DFT results

r2SCAN+U run on SnVO4 (P-1) (remark: the magnetic order is undecided) finished: total magnetic moment per atom = 0.17 μ_B/atom
r2SCAN+rVV10 run on rhombohedral Li4Hf3S8 (R-3m) finished: ρ_calc = 4.93 g/cm3, decomposition energy (negative if stable) = 77 meV/atom, atomization energy per atom = 5.09 eV/atom
HSE06 run on orthorhombic CaMgGeO4 (Pnma) finished: calculated bandgap energy = 5.53 eV
r2SCAN run on hexagonal Mn10Sn3Si3 (P-62m) finished: volume per atom = 15.1 Å³/atom
r2SCAN run on (102)-oriented triclinic Sr16Ru15O48 surface (P-1) finished: surface energy σ = 1.21 J m⁻²
HSE06 run on chalcopyrite magnesium silicon arsenide finished: calculated smallest valence-to-conduction band separation at the same k-point = 1.81 eV [experimental value: band gap 1.83 eV]
r2SCAN run on cubic Au5Hg8 (I-43m) finished: formation energy = 0.10 eV/atom
r2SCAN run on trigonal Fe3GaSi2 (P-3m1) finished: formation energy = -0.12 eV/atom
r2SCAN run on (11-20)-oriented double perovskite La2MgGeO6 surface finished: surface energy σ = 1.23 J m⁻²
r2SCAN+rVV10 run on GdZnAlGe2 (P3m1) finished: γ (most stable face and termination) = 1.23 J m⁻², work function of the most stable termination of the lowest-energy surface = 4.17 eV
HSE06 run on orthorhombic ZnBeO2 (Pna21) finished: volume per atom = 9.0 Å³/atom
r2SCAN run on tetragonal CaLaAlO4 (I4mm) finished: formation energy = -3.49 eV/atom